Simulation summary

| Compound | Space group | System | measured | Theory | Remark | Result |
|---|---|---|---|---|---|---|
| ScSi2NbO8 | I-4m2 | - | - | PBE | - | bulk modulus 207 GPa |
| RuPtPd4Si6 | I-42m | - | - | PBE | - | density of states within about 0.4 eV of the Fermi level 0.569 states/eV per atom |
| AuAlS2 | P63/mmc | - | - | mBJ | - | hole mass (harmonic mean over directions) 1.681 m_e |
| ordered Sr0.5Ca0.5O | R-3m | at 6 GPa | - | PW91 | - | lowest optical phonon at the zone centre (negative if imaginary) 148.4 cm⁻¹ |
| fcc Ir | Fm-3m | at 5 GPa | Ir (Fm-3m) at ambient pressure: volume 14.15 Å³/atom (diffraction) | PBEsol | - | volume 13.9 Å³ per atom |
| Li5CoF8 | R-3m | - | - | r2SCAN | - | largest spin moment on one atom 3.220 μB |
| LiLaBi2 | P4/nmm | - | - | r2SCAN | - | lattice constant a 4.508 Å; lattice constant c 11.30 Å; density 8.154 g/cm³; mean distance to the nearest neighbour 3.083 Å; shortest distance from Li to its first shell of neighbours 2.881 Å; longest distance from Li to its first shell of neighbours 3.699 Å |
| SnO | Pmn21 | -1% biaxial strain parallel to (010) | - | r²SCAN+rVV10 | - | lowest optical phonon at the zone centre (negative if imaginary) 103.1 cm⁻¹ |
| Ta6CAsN4 | Pm | under uniaxial strain of +3% in the [100] direction | - | PBE | - | longest distance from Ta to its first shell of neighbours 2.501 Å; mean transverse strain -0.907 % |
| La3Ni8B4C2 | Fmmm | - | - | PBE | - | largest spin moment on one atom 0.000 μB |
| RuCoNi2Si8 | R3m | under +1.5% shear between [1-100] and [0001] | - | PBEsol | - | mean distance to the nearest neighbour 2.309 Å; shortest distance from Ni to its first shell of neighbours 2.304 Å; longest distance from Ni to its first shell of neighbours 2.390 Å |
| In2NAs | I-42d | - | - | PBE | - | calculated band gap 0.00 eV |
| cubic CsSnI3 | Pm-3m | (111) in-plane biaxial strain of -2.4%, no out-of-plane cell relaxation | - | PBEsol | - | calculated band gap 0.00 eV |
| TiGeO4 | Cmmm | at 5 GPa | - | GW (G0W0 from PBE) | - | calculated band gap 2.96 eV |
| ordered In0.75Al0.25N | Pm | at the lattice parameters of Ga3AlN4 | - | PBE | - | hole mass (harmonic mean over directions) 0.402 m_e |
| ScZnAlO4 | R3m | +1% biaxial strain in the (0001) plane | - | PBEsol | - | lowest optical phonon at the zone centre (negative if imaginary) 108.3 cm⁻¹ |
| Sr3P4 | Fdd2 | - | - | PBE+D3(BJ) | doubtful | hole mass (harmonic mean over directions) 1.220 m_e |
| GeSi2N4 | Cc | under uniaxial strain of +1.6% in the [100] direction | - | SevenNet-0+D3(BJ) (machine-learned potential) | - | volume 10.2 Å³ per atom |
| AlB3N4 | P-43m | - | - | PBEsol | - | volume 7.0 Å³ per atom |
| Y2Mn2O7 | Fd-3m | -2.25% uniaxial strain along [001], other dimensions held | - | PBEsol | doubtful | hole mass (harmonic mean over directions) 1.926 m_e |
| antifluorite Li2S | - | -1% biaxial strain parallel to (001) | - | CHGNet 0.3.0+D3(BJ) (machine-learned potential) | - | energy relative to the unstrained cell 0.559 meV/atom; mean in-plane stress, positive in tension -0.674 GPa |
| TiRuP | P-62m | at the lattice parameters of ScRuP | - | PBEsol | - | density of states within about 0.2 eV of the Fermi level 0.950 states/eV per atom |
| InGaS3 | - | freestanding sheet | - | PBE | - | mean distance to the nearest neighbour 2.381 Å; height between the outermost atoms 6.128 Å; lattice constant a 3.802 Å; mean distance from the S site to its first shell of neighbours 2.433 Å |
| Ta | Fm-3m | - | Ta (P-421m): volume 18.41 Å³/atom (diffraction) | MACE-MPA-0 (machine-learned potential) | - | volume 18.6 Å³ per atom |
| Fe3Ni2 | C2/m | under uniaxial strain of -2.25% in the [001] direction | unstrained Fe0.6Ni0.4 (alloy, Fm-3m): ordered moment 2.44 μB (polycrystal, for Fe, 298 K, disordered, neutron scattering) | PBE | - | density of states within about 0.2 eV of the Fermi level 1.078 states/eV per atom; spin polarisation near the Fermi level -54.05 %; largest spin moment on one atom 2.591 μB; energy relative to the unstrained cell 6.312 meV/atom; uniaxial stress, positive in tension -7.715 GPa |
| HgCd5Se2Te4 | P3m1 | - | - | PBEsol | - | volume 32.4 Å³ per atom |
| Ge2Au2Te5 | P-3m1 | - | - | PBEsol | - | lattice constant a 4.148 Å; lattice constant c 14.98 Å; density 8.756 g/cm³; mean distance to the nearest neighbour 2.869 Å |
| GeSb2Se2Te2 | I-4m2 | at 4 GPa | - | r2SCAN | - | volume 26.6 Å³ per atom |
| ordered CdS0.5Se0.5 | P3m1 | (11-20) in-plane biaxial strain of +2.25%, no out-of-plane cell relaxation | - | PBEsol | - | mean distance to the nearest neighbour 2.590 Å; shortest distance from Cd to its first shell of neighbours 2.561 Å; longest distance from Cd to its first shell of neighbours 2.681 Å |
| MgSnTe2 | P4/mmm | - | - | MACE-MPA-0 (machine-learned potential) | without LO-TO splitting | top optical phonon 94 cm⁻¹ |
| Al2NP | Pmn21 | - | - | PBE+D3(BJ) | - | bulk modulus 117 GPa |
| FeCl2 | C2/m | under uniaxial strain of +1% in the [010] direction | - | rev-vdW-DF2 | not the ground state | longest distance from Cl to its first shell of neighbours 2.457 Å |